vdW-DF-cx predicts that SnAuIrHf [I-4m2, no. 119] has a density of states within about 0.2 eV of the Fermi level of 0.405 states/eV per atom and a mean Fermi velocity of 3.115 10⁵ m/s.
r²SCAN gives Ga2In3P2Sb3 [R3m, no. 160] (-0.5% uniaxial strain along [0001]) a lattice constant a of 4.337 Å, a lattice constant c of 53.13 Å, a density of 5.245 g/cm³, a mean distance to the nearest neighbour of 2.609 Å, a shortest distance from Sb to its first shell of neighbours of 2.632 Å and a longest distance from Sb to its first shell of neighbours of 2.813 Å.
MN15-L gives Mg4RbP2As [P4/mmm, no. 123] a mean electron mass of 0.40 electron masses.
optPBE-vdW predicts that Zn3Ba2Si [P-6m2, no. 187] has a volume of 28.4 Å³ per atom.
PET-OMat-S (machine-learned potential) gives Al5NAs4 [Imm2] an energy of formation of -0.51 eV per atom.
DFT-LDA predicts that Al4N3P [Pmm2, no. 25] has a volume of 12.0 Å³ per atom.
GGA-PBEsol gives GaMoN2 [P3m1, no. 156] an elastic Debye temperature of 485.9 K.
r²SCAN predicts that RbKPtH2 [R3m] has a volume of 26.8 Å³ per atom.
GGA-PBEsol predicts that SrCuO2 [Cmcm] (-2% biaxial strain in the (010) plane) has an energy relative to the unstrained cell of 5.868 meV/atom and a mean in-plane stress, positive in tension of -3.359 GPa.
PET-MAD-S 1.6 (machine-learned potential) predicts that TiRu2Sb [P4/mmm] has a lowest optical phonon at the zone centre (negative if imaginary) of 93.31 cm⁻¹.
HSE06+BSE predicts that Hf2KN3 [P-3m1, no. 164] has a refractive index at 589 nm with excitons of 2.810.
In experiments on unstrained PtS (P42/mmc), the volume is 18.36 Å³/atom (diffraction). GFN1-xTB (tight binding) predicts that platinum(II) sulfide [P4_2/m, no. 84] (-3% uniaxial strain along [110]) has a volume of 17.7 Å³ per atom.
revPBE0 predicts that Zn3Cd3S5Te [P3m1, no. 156] has a volume of 24.4 Å³ per atom.
r2SCAN+SOC gives Al5In2N4As3 [R3m, no. 160] a volume of 16.1 Å³ per atom.
DFT-LDA gives AlGa5Sb6 [P3m1, no. 156] a volume of 28.0 Å³ per atom.
HSE predicts that Ga4SrS7 [C2/c, no. 15] has a mean electron mass of 0.31 electron masses.
GGA-PBEsol predicts that BiScBa2O6 [R-3, no. 148] has a static permittivity of 29.3.
GGA-PBEsol gives In2ScYN4 [C2/m, no. 12] a volume of 12.6 Å³ per atom.
DFT-LDA predicts that rock salt tantalum carbide (+1.5% uniaxial strain along [111]) (remark: without LO-TO splitting) has a top optical phonon of 566 cm⁻¹.
SCAN+rVV10 gives AgGaSSe [C2/m] (on the lattice of InGaSSe) a density of states within about 0.2 eV of the Fermi level of 0.457 states/eV per atom.
r2SCAN+rVV10 predicts that WRu2Ni [P4/mmm] (-1% uniaxial strain along [001]) has a density of states within about 0.2 eV of the Fermi level of 0.507 states/eV per atom, a mean Fermi velocity of 5.130 10⁵ m/s, an energy relative to the unstrained cell of 0.952 meV/atom and a uniaxial stress, positive in tension of -2.452 GPa.
GGA-PBEsol gives zinc blende magnesium telluride a Poisson's ratio (Hill average) of 0.356, a longitudinal speed of sound in a polycrystal of 3.711 km/s, a transverse speed of sound in a polycrystal of 1.756 km/s and an elastic Debye temperature of 182.7 K.
As measured, MgCO3 (R-3c) has a volume of 9.31 Å³/atom (297 K, diffraction). PET-OMat-S+D3(BJ) (machine-learned potential) gives magnesite (magnesium carbonate) [R-3c, no. 167] a volume of 9.4 Å³ per atom.
r²SCAN gives Al2IrRu3Ti2 [P4/mmm, no. 123] a volume of 13.9 Å³ per atom.